Calculated properties

| compound | symmetry | method | result | experimental value |
|---|---|---|---|---|
| ordered CdSe0.8Te0.2 | I-4m2 | DFT (PBEsol) | E_f -0.51 eV per atom | - |
| L12-ordered PtFe3 | - | DFT (PBEsol) | average volume per atom 12.3 Å^3/atom | volume = 12.97 Å³/atom (diffraction) |